Computed values

MoCS (space group Cmc21), P_S center, substituted fraction x = 1/12; DFT (PBEsol); density of states within about 0.4 eV of the Fermi level 0.254 states/eV per atom
Co2Pt3 (space group I4/mmm); HISS; density of states within about 0.4 eV of the Fermi level 0.272 states/eV per atom; spin polarisation near the Fermi level -23.65 %; largest spin moment on one atom 2.473 μB
Nb2RuB2 (space group P4/mnc), C substituting for B, 1 in 16; DFT (r2SCAN); lattice constant a 5.892 Å; lattice constant c 6.803 Å; mean distance from the doped site to its nearest neighbour 1.755 Å; change in volume per atom -0.371 %
Ni2SiO4 (space group Fd-3m), Te_Ni center, substituted fraction x = 1/8; DFT (r2SCAN); calculated widest gap near the Fermi level 0.496 eV; calculated gap between filled and empty levels 0.496 eV
ordered YGa0.2Al0.8 (space group P4/mmm), (110)-oriented surface, 10.1 Å thin film; DFT (PBEsol); work function 3.3 eV
enargite-type Cu3PS4, Te_Cu center (site 1 of 2), substituted fraction x = 1/12; DFT (r2SCAN); lattice constant a 7.362 Å; lattice constant b 6.315 Å; lattice constant c 6.167 Å; mean distance from the doped site to its 4 nearest neighbours 2.901 Å; change in volume per atom 4.683 %
MgO2 (space group Pa-3); HISS; calculated widest gap near the Fermi level 7.597 eV; calculated gap between filled and empty levels 7.597 eV [measured: MgO2 (Pa-3): optical gap 4.41 eV (nanostructure, UV-Vis absorption)]
Y2ScN3 (space group Immm); MS-PBEl (remark: doubtful: it includes the strain energy of another functional's geometry); formation energy -1.7 eV/atom
LiCaGaF6 (space group P312); r2SCAN+D3(BJ)-ATM+SOC; formation energy -3.5 eV/atom
ordered Ba0.5Sr0.5RuIrO6 (space group C2); DFT (r2SCAN) (remark: doubtful); density 6.401 g/cm³; mean distance to the nearest neighbour 2.013 Å; lattice constant a 11.92 Å; lattice constant b 9.191 Å; lattice constant c 5.305 Å; β of the conventional cell 116.4 °
ScNi2B (space group P3212); DFT (r2SCAN); lattice constant a 4.848 Å; lattice constant c 7.096 Å
ordered HfSb0.25As0.5P0.25 (space group P-6m2), (11-20)-oriented surface, 9.4 Å thin film; DFT (r2SCAN); work function 4.0 eV
Ba4N2HBr (space group R-3m), (11-20)-oriented surface, 4.0 Å thin film; DFT (PBEsol); surface energy 0.3 J/m2
Au2Zn2Al (space group Cmc21), (110) surface, 12.5 Å film; optB88-vdW (remark: doubtful: the cells may differ in a second way, such as a distortion that only some of them made, so their differences needn't come from the stated change); work function 4.7 eV
ZrTaNbN (space group P4mm); PBEsol+DMFT; largest lasting moment of a d shell in the paramagnet 0.126 μB; largest instantaneous moment of a d shell 1.733 μB; mass enhancement of the quasiparticles 1.053
AgSn2Sb3 (space group Cc), V_Sn⁰ center (site 1 of 2), supercell size: 36 atoms, reference: pure elements; hybrid DFT (HSE06) (remark: doubtful: it includes the strain energy of another functional's geometry); formation energy 1.0 eV
K3ZnH5 (space group I4/mcm); DFT (PBEsol); hole mass (harmonic mean over directions) 1.589 m_e
β-ZnMoO4; hybrid DFT (HSE06); volume 11 Å³/atom [measured: ZnMoO4 (P-1): volume 14.27 Å³/atom (diffraction)]
Mn2CrGeS6 (space group R3), Li_i⁰ center, supercell size: 30 atoms, reference: pure elements; hybrid DFT (HSE06) (remark: doubtful: it includes the strain energy of another functional's geometry); formation energy -2.2 eV
FeCo3Pd3 (space group Imm2), (010)-oriented surface, 3.5 Å thin film; DFT (PBEsol); mean distance to the nearest neighbour 2.424 Å; distance between the film's outermost nuclei 2.600 Å; shortest distance between two atoms 2.292 Å
TaNb2VN4 (space group P3m1), neutral Nb vacancy (site 2 of 2), 32-atom cell, from the pure elements; hybrid DFT (HSE06) (remark: doubtful: it includes the strain energy of another functional's geometry); formation energy 4.7 eV
SnReS3Se (space group C2/m); rev-vdW-DF2; formation energy -0.3 eV/atom
AgGa4Al3 (space group C2/m); DFT (r2SCAN); lattice constant a 20.48 Å; lattice constant b 2.793 Å; lattice constant c 4.899 Å; density 5.558 g/cm³; mean distance to the nearest neighbour 2.711 Å; β of the conventional cell 94.05 °
At2Br, atomically thin sheet; DFT (PBEsol); ionization potential 5.7 eV